RuCoNiSi6 (space group #156) by GGA-PBEsol → enthalpy of formation -0.5 eV/atom
Li6MgF8 (space group Fm-3m), -1% biaxial strain in the (110) plane by GGA-PBEsol → theoretical density 2.702 g/cm³, ⟨dNN⟩ 1.981 Å, shortest center-to-vertex distance in the F coordination polyhedron 1.935 Å, maximum distance from F to its first-shell neighbors 2.047 Å, out-of-plane strain normal to (110) 0.523 %
LaNiAg (space group #189) by PET-OMat-S (machine-learned potential) → incompressibility 71 GPa
Mg2PBr (space group #160), under biaxial strain of -2% in the (11-20) plane by GLLB-SC → computed energy gap 1.9 eV
Ag2PbAsI (space group #156), under biaxial strain of -0.75% in the (0001) plane by PBE+D3 → E_strain 0.524 meV per atom, average in-plane stress (σxx + σyy)/2 (tensile > 0) -0.405 GPa
ZrSi5C6 (space group #156) by optB88-vdW → reciprocal of the direction-averaged inverse hole effective mass 0.269 m_e
HfZrS3Se (space group #156) by PBE+D3(BJ) → V/N 22 Å3/atom
CuWMoAl (space group #216) by GGA-PBE (remark: without LO-TO splitting) → highest optical phonon frequency at Γ 283 cm⁻¹
WMoN2 (space group #25), under biaxial strain of +2% in the (001) plane by r²SCAN → computed energy gap 0.0 eV
rock-salt CdTe (space group Fm-3m) by GGA-PBE → electronic DOS in a window of about ±0.2 eV centered on the Fermi energy 0.444 states/eV per atom, average Fermi velocity 5.385 10⁵ m/s
Ti3Co3GeSi2 (space group #189), at 12 GPa by DFT-LDA → V/N 12 Å3/atom
TiS2, sheet by rSCAN → ionization potential 6.2 eV
InAlN2 (space group #156), uniaxial strain ∥ [0001]: +3% by GGA-PBEsol → V/N 13 Å3/atom
Ge5Si3 (space group #8), uniaxial strain ∥ [010]: -3%, transverse dimensions constant by SevenNet-0 (machine-learned potential) → E_strain 6.653 meV per atom, uniaxial normal stress (compression negative) -3.289 GPa
Tl4Au6S5 (space group #157) by GGA-PBEsol → electron band mass 0.27 m_e
Pb2ZrTiO6 (space group P4mm), +1.2% biaxial strain in the (001) plane by GGA-PBEsol → lowest optical phonon frequency at Γ (imaginary shown as negative) -98.33 cm⁻¹
InAl7P5As3 (space group #8) by PET-OMAD-S (machine-learned potential) → enthalpy of formation -0.5 eV/atom
Bi2S3, sheet by PBE+D3 (remark: doubtful) → reciprocal of the direction-averaged inverse hole effective mass 1.096 m_e
FeCoNi (space group #107) by MEAM (force field) → lowest optical phonon frequency at Γ (imaginary shown as negative) 130.3 cm⁻¹
rock-salt HfC by GGA-PBE → electronic DOS in a window of about ±0.2 eV centered on the Fermi energy 0.141 states/eV per atom, arithmetic mean of the Voigt and Reuss shear moduli 183.9 GPa, Young's modulus (Voigt–Reuss–Hill average) 439.7 GPa, C11 515.1 GPa, C12 103.5 GPa, C44 170.6 GPa [measured: shear modulus = 193 GPa (polycrystal, 298 K, C/Hf 0.967, adjusted to zero porosity), Young's modulus = 425 GPa (face-centered cubic), C11 = 500 GPa, C12 = 114 GPa (B1 NaCl, 298 K), C44 = 180 GPa (B1 NaCl, 298 K)]
TlCoO2 (space group Pna21) by PBE+U → enthalpy of formation -1.1 eV/atom
Nb2CuAl (space group Pmmm) by GGA-PBEsol → electronic DOS in a window of about ±0.2 eV centered on the Fermi energy 0.651 states/eV per atom, average Fermi velocity 3.853 10⁵ m/s, arithmetic mean of the Voigt and Reuss shear moduli 57.30 GPa, Young's modulus (Voigt–Reuss–Hill average) 154.1 GPa, Poisson's ratio νH in the Hill approximation 0.345, isotropic aggregate VP 5.708 km s⁻¹
CuAuSn (space group I4/mmm), -3% biaxial strain in the (110) plane by GGA-PBE → V/N 18 Å3/atom
hexagonal GeSb4Te7 (space group #164), under biaxial strain of -1% in the (0001) plane by HSE06@PBE (remark: doubtful: the step to a band edge, which was taken from another method's bands, may not hold here) → computed direct band gap 0.304 eV